Substitutional Hg on the Cd site (Hg_Cd) (next to 3 S and 1 Te) in MgCd2STe2 (P3m1) (1 out of 8) was studied in DD-RSH-CAM, where its calculated largest gap near E_F equals 1.474 eV and its calculated HOMO-LUMO energy gap ΔE_HL equals 1.474 eV.
Within PBEsol+D3(BJ), Pb substituting for Ga in Cu2Ga2SeTe3 (C2) (1 in 8) is found to have a calculated HOMO-LUMO energy gap ΔE_HL of 0.000 eV.
Within PET-MAD-S 1.6 (machine-learned potential), LaLu5N6 (C2/m) is found to have a volume per atom of 13.9 A^3/atom.
YAlO3(0 0 1) (Pnma) (5.2-Å-thick slab) was studied in HSE12, where its calculated band gap E_g equals 5.33 eV.
Within DFT-HSE06, Ag2GeS2Te(0 1 0) (Imm2) (11.9-Å-thick slab) is found to have a valence band maximum below the vacuum level of 5.53 eV.
AmOCl(1 0 1) (P4/nmm) (13.6-Å-thick slab) was studied in PBEsol+U, where its valence band maximum below the vacuum level equals 5.19 eV.
A neutral Ag-on-Ir antisite (Ag_Ir) in MgIrAgIn (F-43m) (32-site supercell) was studied in DFT (LDA), where its electronic density of states near the Fermi level (within about 0.4 eV) equals 0.378 states/eV per atom.
Sc4Rh8Zn2InGe (C2/m) was studied in DFT (LDA) (remark: doubtful: it includes the strain energy of another functional's geometry), where its E_f equals -0.86 eV/atom.
Within r²SCAN+rVV10, the (101) surface of Zr2Co2Cu (P4/mbm) (12.2 Å film) is found to have an electron work function of 3.56 eV.
Within DFT-PBEsol, KIrS2 (P-3m1) is found to have a lowest zone-center optical phonon frequency (negative if imaginary) of 98.27 cm^-1.
Within DFT-PBEsol, Pd5AuIn3 (P63/mcm) is found to have an electronic density of states near the Fermi level (within about 0.4 eV) of 0.355 states/eV per atom.
Within DFT-r2SCAN, substitutional F on the C site (F_C) in HfZrCS (P-6m2) (1 out of 8) (remark: doubtful: a label or description may not fit the structure that was computed) is found to have a mean dopant–neighbour distance over the 6 closest atoms of 2.457 Å.
Substitutional Se on the P site (Se_P) in CdGePAs (Cc) (1 out of 8) was studied in AM05 (remark: doubtful: it includes the strain energy of another functional's geometry), where its energy of substitution equals 0.13 eV.
The (001) surface of K2Ag2GeS4 (Fddd) (15.5 Å film) was studied in DFT-PBEsol, where its E_vac − E_CBM equals 3.07 eV.
Within DFT-r2SCAN, Co2Pt2Ni3 (P-1) is found to have an electronic density of states near the Fermi level (within about 0.4 eV) of 0.891 states/eV per atom, a spin polarisation near the Fermi level of -68.53 % and a maximum spin magnetic moment on a single atom of 2.091 Bohr magnetons.
Within BEEF-vdW, Ba6Pt2Au (P-31m) (remark: doubtful: it includes the strain energy of another functional's geometry) is found to have an E_f of -0.66 eV/atom.
Within PBEsol+DMFT, substitutional Ir on the Ru site (Ir_Ru) in TaRuP (Pnma) (1 out of 8) is found to have a highest long-lived on-site d-electron moment in the paramagnetic (PM) phase of 0.066 Bohr magnetons and a largest instantaneous d-shell magnetic moment of 1.462 Bohr magnetons.
In the lab, Ni (fcc, Fm-3m) shows a saturation moment per atom of 0.6 μB. Within DFT-PBEsol, hcp Ni (P63/mmc) (remark: doubtful) is found to have a net magnetization of 0.65 μ_B/atom.
As measured, Hg2NBr (P63/mmc) has a = 6.65, c = 11.19 Å (diffraction). hexagonal Hg2NBr was studied in DFT-HSE06, where its lattice constant a equals 6.672 Å and its length of lattice vector c equals 11.30 Å.
Within DFT-r2SCAN, substitutional N on the P site (N_P) in ordered Sc3PTe1.5S0.5 (P-1) (1 out of 6) is found to have an energy of substitution of 0.56 eV.
melilite-type Ba2CuGe2O7(1 0 0) (4.2-Å-thick slab) was studied in DFT-r2SCAN, where its surface energy γ equals 0.84 J/m2.
La5YSb6 (C2/m) was studied in DFT-r2SCAN, where its E_f equals -1.51 eV/atom.
Within PET-MAD-S 1.6 (machine-learned potential), Zn4CdIn3Ga4 (I4mm) is found to have an isotropic aggregate V_S of 1.288 km s⁻¹ and a Debye characteristic temperature from elastic data of 161.8 K.
Within PET-MAD-S 1.6 (machine-learned potential), Ru7Ir3 (P-6m2) is found to have a stiffness matrix element C44 of 118.8 GPa and a ν_H of 0.263.